When V6WMo [P4/mmm] is calculated with SevenNet-l3i5 (machine-learned potential), the elastic modulus C44 is 19.45 GPa, the polycrystalline Poisson's ratio ν (Hill average) is 0.439, the polycrystalline longitudinal sound velocity is 5.388 km s⁻¹, the transverse acoustic velocity v_T in polycrystalline form is 1.777 km s⁻¹ and the Debye temperature (elastic) is 249.6 K.
When HgPbSTe [R3m] is calculated with r²SCAN, the E_form is -0.2 eV per atom.
We ran LDA on ordered Zn0.25Cd0.75Te [Pm-3m, cubic] and found that its E_form is -0.2 eV per atom.
We ran r²SCAN on SrCo3 [R-3m] (on the lattice of SrCu3) and found that its mean NN distance is 2.529 angstrom and its avg. NN distance at the Co site (6 neighbors) is 2.433 angstrom.
We ran PBEsol on Cs2TlCl5 [I4mm] and found that its conduction-band effective mass is 0.60 mₑ.
We ran B3PW91 on ordered Cs1.5Rb0.5Se [P-4m2, tetragonal] and found that its volume is 50 Å³/atom.
When CoNi3 [I4/mmm] is calculated with PBEsol, the B_0 is 234 GPa.
When V5Ge3 [P63/mcm, hexagonal] (uniaxial strain ε = +1% along [1-100]) is calculated with PET-OMat-S (machine-learned potential), the volume is 14 Å³/atom. In the lab, unstrained V5Ge3 (P63/mcm) shows a volume of 14.23 Å³/atom (diffraction).
When NbSe2 (niobium diselenide) [P63mc, hexagonal] (uniaxial strain ε = -1% along [11-20]) is calculated with GFN1-xTB (tight binding) (remark: doubtful: it relaxed to a cell whose proportions differ from the given one's by over 8%), the volume is 18 Å³/atom. In experiments on unstrained NbSe2 (P-6m2), the volume is 21.56 Å³/atom (diffraction).
We ran PBEsol on La2Co3RuGe4 [P-4m2] and found that its volume is 17 Å³/atom.
When Sr2CaRuO6 [I4/m] (-1.6% biaxial strain in the (001) plane) is calculated with LDA, the volume is 13 Å³/atom.
We ran GW (G0W0@r2SCAN) on TiSiO4 [I41/a] (+4.5% uniaxial strain along [110], other dimensions held) and found that its calculated bandgap is 3.8 eV.
When HgCd2S2Te [Imm2, orthorhombic] is calculated with MACE-MPA-0 (machine-learned potential), the volume is 30 Å³/atom.
When zinc-blende AlAs [F-43m] (-3% biaxial strain in the (001) plane, other dimensions held) is calculated with AM05, the strain energy is 22.18 meV/atom and the average of the two in-plane principal stresses (tension taken as positive) is -5.429 GPa.
We ran PBEsol on SmCoSi [P4/nmm] (at 3 GPa) and found that its magnetization M is 2.0 Bohr magnetons per atom.
When MgSnPbSe3 [I4mm, tetragonal] is calculated with BEEF-vdW, the volume is 28 Å³/atom.
When OsU2C2 [I4/mmm, tetragonal] (+3.6% isotropic strain within the (001) plane) is calculated with PBEsol, the near-Fermi-level density of states (DOS, window half-width ≈ 0.2 eV) is 1.583 states/eV per atom, the largest local magnetic moment (spin contribution) is 0.154 μ_B, the strain energy is 43.86 meV/atom and the average of the two in-plane principal stresses (tension taken as positive) is 12.86 GPa.
We ran PBEsol on Ni3Pt2Pd3 [R3m, rhombohedral] and found that its volume is 13 Å³/atom.
We ran SG4 on AlCu3Ti [Cmcm, orthorhombic] and found that its E_form is -0.2 eV per atom.
When Y2Si2O7 (YDS) [P21/m, monoclinic] (shear strain of +6.75% between the [001] and [010] directions) is calculated with r²SCAN (remark: doubtful), the reciprocal of the direction-averaged inverse hole effective mass is 4.771 mₑ.
We ran PBEsol on Ga7N5P2 [I-4m2] (+1% uniaxial strain along [001]) and found that its near-Fermi-level density of states (DOS, window half-width ≈ 0.4 eV) is 0.076 states/eV per atom, its strain energy is 0.514 meV/atom and its uniaxial stress σ (positive in tension) is 1.165 GPa.
When Y2AlBN4 [P-6m2] is calculated with r²SCAN, the calculated bandgap is 0.0 eV.
When CoPt2AuGe2 [P-6m2, hexagonal] is calculated with MACE-MPA-0 (machine-learned potential), the volume is 15 Å³/atom.
We ran HSE06+D3 on C6H6IP [P21/m, monoclinic] (P = 1 GPa) and found that its calculated bandgap is 3.4 eV.
We ran PET-OMat-S (machine-learned potential) on AgNi4La [F-43m, cubic] and found that its E_form is -0.2 eV per atom.
When C5H5I3Zr [P21/m, monoclinic] (P = 1.5 GPa) is calculated with HSE06+D3, the calculated bandgap is 3.2 eV.
We ran PBEsol on Cu2InSb [P4/mmm, tetragonal] (remark: doubtful: the cell is unstable against strain in DFT) and found that its elastic modulus C11 is 87.91 GPa, its elastic modulus C12 is 105.9 GPa, its elastic modulus C13 is 48.06 GPa, its elastic modulus C33 is 149.0 GPa and its elastic modulus C44 is -6.21 GPa.
We ran r²SCAN on Sc2GeO4 [R-3m, rhombohedral] (P = 4.5 GPa) and found that its volume is 12 Å³/atom.
We ran r²SCAN on Al5Co2 [R-3m, rhombohedral] (ferromagnetic (11-20) planes stacked antiferromagnetically) and found that its magnetization M is 0.0 Bohr magnetons per atom.
When SnInCu2 [Pmc21, orthorhombic] is calculated with rVV10 (remark: doubtful: it includes the strain energy of another functional's geometry), the E_form is 0.1 eV per atom.
We ran rev-vdW-DF2 on GaCl2 (gallium(II) chloride) [Cm, monoclinic] (remark: doubtful: it relaxed to a cell whose proportions differ from the given one's by over 8%) and found that its calculated bandgap is 3.6 eV.
We ran GFN1-xTB (tight binding) on Pb7STe6 [R-3m] and found that its volume is 29 Å³/atom.